Q: What does HSE give for intermetallic Ti$_2$CrWMn$_2$ (space group P4mm) (1/1 superlattice)?
A: The computed band gap is 0.00 eV.

Q: What does GGA-PBEsol give for Pd$_2$CaSiP (space group I4mm)?
A: The computed band gap is 0.00 eV.

Task: estimate the HSE result for intermetallic Sc$_4$Au$_2$TlCd (space group P4/mmm) (2/2 superlattice).
Answer: computed band gap 0.00 eV

When PtGe2 (Pnnm) is measured, the band gap is 0 eV (metallic, no gap).
Q: What does GGA-PBEsol give for PtGe$_2$ (platinum digermanide) (space group Pnnm)?
A: The computed band gap is 0.00 eV.

Q: What does HSE give for In$_2$Al$_2$CuNiCo$_2$ (space group Pm) (2/2 superlattice)?
A: The computed band gap is 0.00 eV.

Task: estimate the HSE result for Li2MnBr2Cl2 (space group Cmmm) (1 + 1 superlattice).
Answer: computed band gap 4.45 eV

Task: estimate the DFT-LDA result for Lu$_2$La$_2$SiGeO (space group I4mm) (1/1 superlattice).
Answer: computed band gap 0.00 eV

Q: What does rev-vdW-DF2 give for orthorhombic WVS₄ (space group Cmm2, no. 35)?
A: The computed band gap is 0.00 eV.

Q: What does rSCAN give for indium antimonide (In$_4$Sb) (space group P$\bar{3}$m1)?
A: The computed band gap is 0.00 eV.

In the lab, SnSb (alloy, R-3m) shows a band gap of 0 eV (metallic, no gap).
Task: estimate the GGA-PBEsol result for SnSb (space group Pmna) (2 + 2 superlattice).
Answer: computed band gap 0.00 eV

Task: estimate the AM05 result for Y2PdPb (space group P21/m).
Answer: computed band gap 0.00 eV

Task: estimate the M06-SX result for hafnium titanium sulfide (HfTiS$_4$) (space group P$\bar{3}$m1) (1/1 superlattice).
Answer: computed band gap 1.38 eV

Q: What does MS-PBEl give for NiIr$_3$La$_2$As$_2$P$_2$ (space group P$\bar{4}$m2) (1/1 superlattice)?
A: The computed band gap is 0.00 eV.

Task: estimate the v2-sregTM result for Mg4RhAu2Ag (space group R-3m).
Answer: computed band gap 0.00 eV

Q: What does HSE give for USbSe (space group P4/nmm)?
A: The computed band gap is 0.00 eV.

Q: What does HSE12s give for intermetallic NiAgIn$_4$ (space group P4/nbm) (1/1 superlattice)?
A: The computed band gap is 0.00 eV.

Task: estimate the SCAN result for CaZnP (space group C2/m).
Answer: computed band gap 0.87 eV

Measurements on IrGe (Pnma) find a band gap of 0 eV (a metal, no gap).
Task: estimate the r2SCAN+SOC result for IrGe (space group Pnma).
Answer: computed band gap 0.00 eV

Q: What does EV93 give for intermetallic CuAgCd$_{10}$ (space group P4/mmm) (1/1 superlattice)?
A: The computed band gap is 0.00 eV.

Q: What does HSE06+D3 give for a sheet of SiS2 (two layers, turned 180°, S over a deeper S)?
A: The computed band gap is 2.25 eV.

Task: estimate the mBEEF result for Hf$_4$C$_3$S (space group Cmmm).
Answer: computed band gap 0.00 eV

Task: estimate the HSE result for intermetallic Ca$_4$Pt$_4$ZnCd (space group Pmmn) (2/2 superlattice).
Answer: computed band gap 0.00 eV

Task: estimate the r2SCAN+rVV10 result for LiCoIrSi (space group R-3m) (2 + 2 superlattice).
Answer: computed band gap 0.00 eV

Q: What does PBEsol+D3(BJ) give for rubidium silver gold carbide (Rb$_2$AgAuC$_4$) (space group Pmmm) (1/1 superlattice)?
A: The computed band gap is 2.26 eV.

Q: What does evGW0@PBEsol give for orthorhombic perovskite rubidium niobate?
A: The computed band gap is 4.56 eV.

Task: estimate the HSE result for yttrium tantalum niobium oxide (Y$_2$TaNbO$_8$) (space group P2/c) (2/2 superlattice).
Answer: computed band gap 5.31 eV

Q: What does r²SCAN give for zinc hafnium tin oxide (Zn$_2$HfSnO$_6$) (space group R3) (1/1 superlattice)?
A: The computed band gap is 3.37 eV.

Task: estimate the r²SCAN result for Zr2HfTiSi4 (space group P21) (2 + 2 superlattice).
Answer: computed band gap 0.00 eV

Q: What does HSE give for Ca$_2$SiGeO$_6$ (space group Fm$\bar{3}$m) (1/1 superlattice)?
A: The computed band gap is 4.10 eV.

Task: estimate the HSE result for ZnSnSSe (space group P3m1).
Answer: computed band gap 1.47 eV

Task: estimate the r²SCAN result for AlInPSb (space group P$\bar{4}$m2).
Answer: computed band gap 0.68 eV

Q: What does HSE give for Ru2NiPt8Au (space group Pmm2) (2 + 2 superlattice)?
A: The computed band gap is 0.00 eV.